Calculated properties

Calculations on Li2Al2SiGe3O12 in P1 (+1.6% uniaxial strain along [100]) with PET-OMat-S (machine-learned potential) yield a ΔE vs. the undeformed cell of 1.382 meV per atom and a uniaxial stress (tension positive) of 2.552 GPa. With GFN1-xTB (tight binding), we obtain for B3P2As in I-4m2 (-0.5% uniaxial strain parallel to [100]) a mh* (harmonic average over directions) of 0.222 m0, a ΔE vs. the undeformed cell of 0.316 meV per atom and a uniaxial stress (tension positive) of -1.650 GPa. Calculations on Sc4YN5 in I4/mmm with PET-OMAD-S (machine-learned potential) yield a ΔEf of -2.01 eV/atom. With PBE, we obtain for a nanosheet of NbSnS4 an average nearest-neighbour interatomic distance of 2.516 Å, a distance between the outermost atomic planes of 3.188 Å, a lattice constant a of 3.509 Å, a lattice constant b of 6.207 Å and a ⟨d⟩ from the Sn site to its 6 NNs of 2.679 Å. Calculations on Sn2GePb in Pmm2 with PBE+D3(BJ) yield a calculated E_gap of 0.00 eV. With WC, we obtain for TiHfCN in P4/mmm (-0.8% (100) biaxial strain) a calculated E_gap of 0.00 eV. Calculations on Tl3VSe4 in I-43m with LDA yield an atomic volume of 27.1 A^3/atom. With PBE, we obtain for Na4SnO4 in P-1 (+1% uniaxial strain parallel to [001]) a CBM effective mass of 0.38 m0. With PBE, we obtain for rutile GeO2 in P42/mnm an atomic volume of 9.7 A^3/atom. Measurements on it find a volume of 9.26 Å³/atom (diffraction). With PBE+D3(BJ), we obtain for β-ReCl4 (remark: doubtful) a lattice constant b of 6.535 Å. In the lab, ReCl4 (P2/c) shows a = 6.362, b = 6.273, c = 12.165 Å (X-ray diffraction, on the paper's own axes). Calculations on MoO3 in Pm-3m (lattice fixed to that of ReO3) with PET-OMAD-S (machine-learned potential) yield a softest optical mode frequency at q = 0 (negative if unstable) of -242.5 cm-1. With SevenNet-0 (machine-learned potential), we obtain for Lu4ScGaAl2O12 in R3 (+2.4% uniaxial strain parallel to [1-100]) a ΔE vs. the undeformed cell of 4.285 meV per atom and a uniaxial stress (tension positive) of 4.869 GPa.